Formula; Space group; Case; Theory; Remark; Result; expt.
Al2SeSCl2; P-1, No. 2; -; HSE06+D3; -; "unit-cell edge length a 7.336 Å; lattice parameter b 7.553 Å; c-axis lattice parameter 7.430 Å; ρ 2.463 g/cm3; mean nearest-neighbor separation 2.178 Å"; -
TaNbSi2C4; P3m1; -4.5% biaxial strain in the (10-10) plane; LDA; -; "energy relative to the unstrained structure 71.02 meV per atom; average in-plane normal stress (+ tensile, − compressive) -22.02 GPa"; -
intermetallic HgHfPd; P4/nmm, No. 129; -; GGA-PBEsol; -; "average DOS within approximately ±0.2 eV of the Fermi level 0.508 states/eV per atom; G_VRH 36.47 GPa; E_VRH 98.75 GPa; single-crystal elastic constant C11 163.3 GPa; single-crystal elastic constant C12 100.7 GPa; single-crystal elastic constant C13 92.91 GPa"; -
Ga5In3N8; P3m1; -; r²SCAN; -; hole effective mass mh* harmonically averaged over directions 0.442 m0; -
CoNi7; Cmmm; -; GGA-PBEsol; doubtful: it relaxed to a cell whose proportions differ from the given one's by over 8%; magnetic moment 0.78 Bohr magnetons per atom; -
TaMo5; Cmmm; -; optB88-vdW; -; cell volume per atom 16.3 A^3/atom; -
intermetallic V5Al; Cmmm, No. 65; -; vdW-DF-cx; -; average DOS within approximately ±0.2 eV of the Fermi level 0.994 states/eV per atom; -
MgCd3S2Se2; R3m, No. 160; (0001)-plane biaxial strain: +2%; HSE; -; "calculated minimum direct band gap 1.261 eV; energy relative to the unstrained structure 6.703 meV per atom; average in-plane normal stress (+ tensile, − compressive) 2.501 GPa"; -
ordered Al0.5Ga0.5; Cm, No. 8; -; vdW-DF3-opt2; -; cell volume per atom 22.4 A^3/atom; -
intermetallic NiRhAl2; I-4m2, No. 119; -; HSE; -; lowest zone-center optical phonon frequency (negative if imaginary) 127.3 cm^-1; -
CdZnSSe; P3m1, No. 156; (0001)-plane biaxial strain: -2.4%; HSE; -; strain along the (0001) plane normal 1.737 %; -
Hg4ZnS3Se2; R3m, No. 160; -; HSEsol; -; calculated minimum direct band gap 0.247 eV; -
antimony sesquioxide (Sb2O3); P21/c, No. 14; -; DD-RSH-CAM; -; calculated energy gap 3.82 eV; Sb2O3 (phase not stated): band gap = 4.2 eV
intermetallic ScZr2Al; P4/mmm, No. 123; -; r²SCAN; -; calculated energy gap 0.00 eV; -
B5N3Sb2; Imm2; -; PET-MAD-S 1.6 (machine-learned potential); without LO-TO splitting; maximum zone-center phonon frequency (no LO-TO splitting) 1138 cm^-1; -
intermetallic MoPt2; Immm, No. 71; -1% [010] uniaxial strain; OFR2; -; cell volume per atom 14.9 A^3/atom; unstrained MoPt2 (Immm): volume = 14.77 Å³/atom (diffraction)
rubidium lanthanum fluoride RbLaF4; P4/mmm, No. 123; -; RS-DDH; -; calculated minimum direct band gap 11.29 eV; -
LaRu2GeSi; I4mm; -; HSE; doubtful: it includes the strain energy of another functional's geometry; formation energy per atom -0.94 eV atom⁻¹; -
sodium lithium telluride NaLiTe; P42/mmc, No. 131; -; GGA-PBEsol; -; "lowest zone-center optical phonon frequency (negative if imaginary) 58.24 cm^-1; average ε∞ 4.642; polarization-averaged long-wavelength refractive index 2.154; optical anisotropy Δn (ne − no) 0.001"; -
Ir3Li; P4/mmm; on the lattice of Ir3Zn; LDA; doubtful; average DOS within approximately ±0.2 eV of the Fermi level 0.698 states/eV per atom; -
MgIn2GeN4; Pm, No. 6; -; r²SCAN; -; mean In-site bond distance (CN = 4) 2.134 Å; -
Cd2Ge2P3Sb; C2, No. 5; -; GGA-PBEsol; without LO-TO splitting; maximum zone-center phonon frequency (no LO-TO splitting) 362 cm^-1; -
AgZn2AlSeS3; Cm; -; GGA-PBEsol; -; total (electronic + ionic) dielectric constant 9.2; -
BaCaOSe; P63mc, No. 186; -; r²SCAN; -; cell volume per atom 27.6 A^3/atom; -
MoTaW4; Cmmm; -; r²SCAN; -; lowest zone-center optical phonon frequency (negative if imaginary) 151.2 cm^-1; -
W3S5Te; Cm, No. 8; -; rVV10; without LO-TO splitting; maximum zone-center phonon frequency (no LO-TO splitting) 398 cm^-1; -
HfSeTe; P3m1, No. 156; under 1.5 GPa pressure; sX-LDA; -; calculated energy gap 0.00 eV; -
Ir2As2TeSe; P21, No. 4; -; LDA; -; calculated energy gap 0.86 eV; -
lanthanum copper silicide La2Cu3Si; Pmm2, No. 25; -; HSE; -; calculated energy gap 0.00 eV; -
intermetallic TiNb2Mo3; Cmm2, No. 35; (100)-plane biaxial strain: +3.6%; MACE-MPA-0 (machine-learned potential); without LO-TO splitting; maximum zone-center phonon frequency (no LO-TO splitting) 199 cm^-1; -
CdSiF6; Fm-3m; -; HSE; doubtful; hole effective mass mh* harmonically averaged over directions 4.069 m0; -
K2Mg2PBi; P4mm, No. 99; -; LDA; -; calculated minimum direct band gap 0.786 eV; -